Calculated properties

* trigonal ordered In0.5Al0.5N (P3m1): PET-MAD-S 1.6 (machine-learned potential) single-crystal elastic constant C44 68.84 GPa, VRH Poisson's ratio 0.290, empirically estimated Vickers hardness 12.62 GPa, vL (polycrystal) 7.182 km/s, vt (polycrystal) 3.907 km/s, Debye temperature (elastic) 553.6 K
* rhombohedral TaLi2SbO6 (R3): PET-OMat-S (machine-learned potential) single-crystal elastic constant C44 132.4 GPa, VRH Poisson's ratio 0.197, vL (polycrystal) 6.664 km/s, vt (polycrystal) 4.092 km/s, Debye temperature (elastic) 609.5 K
* Ru3Rh (P-6m2): MACE-MPA-0 (machine-learned potential) single-crystal elastic constant C44 161.2 GPa, VRH Poisson's ratio 0.261, vL (polycrystal) 6.992 km/s, vt (polycrystal) 3.979 km/s, Debye temperature (elastic) 547.5 K
* hexagonal ordered Sn0.5Ge0.5 (P63mc): GGA-PBEsol single-crystal elastic constant C44 25.87 GPa, VRH Poisson's ratio 0.250, empirically estimated Vickers hardness 4.805 GPa, vL (polycrystal) 4.141 km/s, vt (polycrystal) 2.391 km/s, Debye temperature (elastic) 258.6 K
* cubic PtCuSb (F-43m): DFT-LDA single-crystal elastic constant C44 10.40 GPa, VRH Poisson's ratio 0.486, vL (polycrystal) 3.644 km/s, vt (polycrystal) 0.593 km/s, Debye temperature (elastic) 76.84 K
* ScGaN2 (P4/mmm): GGA-PBE (remark: doubtful) single-crystal elastic constant C44 149.0 GPa, VRH Poisson's ratio 0.223, vL (polycrystal) 8.136 km/s, vt (polycrystal) 4.856 km/s, Debye temperature (elastic) 724.4 K
* rhombohedral AlLuSc2O6 (R3): MACE-MPA-0 (machine-learned potential) single-crystal elastic constant C44 87.88 GPa, VRH Poisson's ratio 0.294, vL (polycrystal) 7.237 km/s, vt (polycrystal) 3.909 km/s, Debye temperature (elastic) 575.3 K
* Ag3Au3Sn2 (P-6m2): MACE-MPA-0 (machine-learned potential) single-crystal elastic constant C44 14.68 GPa, VRH Poisson's ratio 0.425, vL (polycrystal) 2.721 km/s, vt (polycrystal) 0.984 km/s, Debye temperature (elastic) 123.4 K
* hexagonal ZrNb4C2N3 (P-6m2): PET-OMat-S (machine-learned potential) single-crystal elastic constant C44 86.49 GPa
* hexagonal Mg3Pt2 (P63/mmc): PET-OMAD-S (machine-learned potential) single-crystal elastic constant C44 26.65 GPa
* trigonal Cu11Ag3Co2 (P3m1): EAM (force field) single-crystal elastic constant C44 24.02 GPa
* trigonal SnZn2S3 (P-3m1): PET-OMat-S (machine-learned potential) single-crystal elastic constant C44 29.40 GPa, VRH Poisson's ratio 0.319, vL (polycrystal) 4.612 km/s, vt (polycrystal) 2.378 km/s, Debye temperature (elastic) 296.1 K
* HfZrN2 (P4/mmm): MACE-MPA-0 (machine-learned potential) single-crystal elastic constant C44 99.59 GPa, VRH Poisson's ratio 0.298, vL (polycrystal) 6.463 km/s, vt (polycrystal) 3.466 km/s, Debye temperature (elastic) 504.2 K
* tetragonal Li6SiWSe8 (P-42m): PET-OMAD-S (machine-learned potential) single-crystal elastic constant C44 0.74 GPa
* tetragonal NbCuKN2 (P-4m2): PET-OMat-S (machine-learned potential) single-crystal elastic constant C44 4.16 GPa
* tetragonal AgCoLaSi2 (I-4m2): PET-OMat-S (machine-learned potential) single-crystal elastic constant C44 72.37 GPa
* A7 antimony, R-3m before relaxation: PBE+D3(BJ) single-crystal elastic constant C44 45.26 GPa, VRH Poisson's ratio 0.225, vL (polycrystal) 3.540 km/s, vt (polycrystal) 2.109 km/s, Debye temperature (elastic) 224.2 K; vs lab value: C44 = 39.5 GPa (295 K, quoted from Pace et al.), Poisson's ratio = 0.33 (rhombohedral, polycrystal, derived from measured elastic moduli), longitudinal speed of sound = 3140 m/s, or 3.14 km/s (rhombohedral, 293 K), transverse speed of sound = 1800 m/s, or 1.8 km/s (295 K), Debye temperature = 210 K (calorimetric, low-temperature specific heat)
* trigonal Pb2SbCl (P3m1): PET-MAD-S 1.6 (machine-learned potential) single-crystal elastic constant C44 0.60 GPa, VRH Poisson's ratio 0.438
* tetragonal ordered Cs0.5Rb0.5F (P4/mmm): PET-MAD-S 1.6 (machine-learned potential) single-crystal elastic constant C44 8.35 GPa
* Co3Rh (R-3m): MACE-MPA-0 (machine-learned potential) single-crystal elastic constant C44 92.83 GPa, VRH Poisson's ratio 0.277, vL (polycrystal) 6.078 km/s, vt (polycrystal) 3.377 km/s, Debye temperature (elastic) 488.6 K
* hexagonal Pb3SeTe2 (P-6m2): MACE-MPA-0 (machine-learned potential) single-crystal elastic constant C44 17.69 GPa
* tetragonal Mg3Pb2As2O2 (I4/mmm): MACE-MPA-0 (machine-learned potential) single-crystal elastic constant C44 29.90 GPa
* VRuSi (F-43m): DFT-LDA single-crystal elastic constant C44 34.51 GPa
* rhombohedral Mg5S2Se2Te (R3m): PET-OMat-S (machine-learned potential) single-crystal elastic constant C44 13.10 GPa
* tetragonal SnSi2Ge3 (I-4m2): MACE-MPA-0 (machine-learned potential) single-crystal elastic constant C44 33.75 GPa
* tetragonal Nb3TaSn2Ge4Sb2 (I4mm): SevenNet-l3i5 (machine-learned potential) single-crystal elastic constant C44 66.32 GPa, VRH Poisson's ratio 0.302, vL (polycrystal) 4.880 km/s, vt (polycrystal) 2.598 km/s, Debye temperature (elastic) 323.5 K
* tetragonal SnZnMgSe4 (I-4): PET-MAD-S 1.6 (machine-learned potential) single-crystal elastic constant C44 27.39 GPa, VRH Poisson's ratio 0.266, vL (polycrystal) 3.481 km/s, vt (polycrystal) 1.966 km/s, Debye temperature (elastic) 216.4 K
* tetragonal ordered Zn0.8Hg0.2S (I-4m2): MACE-MPA-0 (machine-learned potential) single-crystal elastic constant C44 39.37 GPa, VRH Poisson's ratio 0.320, vL (polycrystal) 4.595 km/s, vt (polycrystal) 2.366 km/s, Debye temperature (elastic) 283.9 K
* Au (Fm-3m): r2SCAN meta-GGA single-crystal elastic constant C44 29.86 GPa; vs lab value: C44 = 42 GPa (cubic, single crystal, 296.5 K)
* rhombohedral LiAgCl2 (R-3m): PET-MAD-S 1.6 (machine-learned potential) single-crystal elastic constant C44 14.92 GPa, VRH Poisson's ratio 0.336, vL (polycrystal) 3.823 km/s, vt (polycrystal) 1.900 km/s, Debye temperature (elastic) 236.7 K
* rhombohedral magnesium tin nitride (R3m): MACE-MPA-0 (machine-learned potential) single-crystal elastic constant C44 46.56 GPa
* tetragonal Ti2SrGeO6 (P4/mmm): MACE-MPA-0 (machine-learned potential) single-crystal elastic constant C44 78.10 GPa